Simulation summary

According to TM, Hf2CSe (space group #160) has a N(E) within ~0.2 eV of EF of 0.121 states/eV per atom.
When unstrained Nb3Ge (Pm-3n) is measured, the volume is 17.25 Å³/atom (diffraction). At the PBEsol level, A15 triniobium germanide (under uniaxial strain of -1.5% in the [001] direction) shows a V/N of 16.5 A^3/atom.
At the HSE06 level, V7Cr (space group #139) (remark: without LO-TO splitting) shows a highest Γ-point phonon frequency of 284 cm⁻¹.
According to r2SCAN+SOC, NbS2IBr (space group P-1) (on the lattice of NbSe2IBr) has a calculated lowest direct bandgap of 1.591 eV.
At the WC level, ZrCu2Ni2Ga (space group Imm2) shows a N(E) within ~0.4 eV of EF of 0.585 states/eV per atom.
According to PBEsol, ordered InP0.6As0.4 (space group #160) (remark: doubtful) has a lattice thermal conductivity in the c direction at 300 K of 24.07 W/mK.
When unstrained SrCl2 (Fm-3m) is measured, the band gap is 7.5 eV. At the r2SCAN level, fluorite-type strontium dichloride (space group #225) (under uniaxial strain of -2.4% in the [110] direction) shows a calculated lowest direct bandgap of 5.974 eV.
At the BEEF-vdW level, HfReSe2Te2 (space group #187) shows a ΔHf of -0.27 eV atom⁻¹.
According to PET-OMAD-S (machine-learned potential), ordered Mg0.25Cd0.75O (space group #215) has a V/N of 15.0 A^3/atom.
According to HSE06, ordered In0.5Al0.25Ga0.25Se (space group #1) (+0.8% biaxial strain parallel to (001)) has a calculated VBM–CBM gap of 0.82 eV.
At the r2SCAN level, ordered Cs0.25Rb0.75CaAs0.5Sb0.5 (space group #107) (remark: doubtful) shows a directionally averaged hole effective mass (harmonic mean) of 3.472 m_e.
At the r2SCAN+D3(BJ)-ATM level, TiGeO4 (space group #119) (remark: without LO-TO splitting) shows a highest Γ-point phonon frequency of 767 cm⁻¹.
According to PBEsol, Ti6IrSb (space group #200) has a longitudinal acoustic velocity (polycrystalline average) of 5.263 km s⁻¹, an isotropic aggregate VS of 2.477 km s⁻¹ and an elastic-constant Debye temperature TD of 328.9 K.
At the PET-OMAD-S (machine-learned potential) level, ordered Sc0.5Al0.5YN2 (space group #10) shows a V/N of 12.1 A^3/atom.
At the PBEsol level, ordered PbSnS1.5Se0.5 (space group #166) shows a G_VRH of 32.77 GPa, an E_Hill of 82.94 GPa, a C11 of 100.2 GPa, a C12 of 30.44 GPa, a C13 of 46.03 GPa and a C33 of 85.30 GPa.
According to PBEsol+DMFT, V2SiSb3 (space group #115) (using the Ti2SiSb3 cell parameters) has a highest long-lived on-site d-electron moment in the paramagnetic (PM) phase of 0.658 μB, a max. instantaneous d moment of 2.053 μB and a quasiparticle mass renormalisation of 1.502.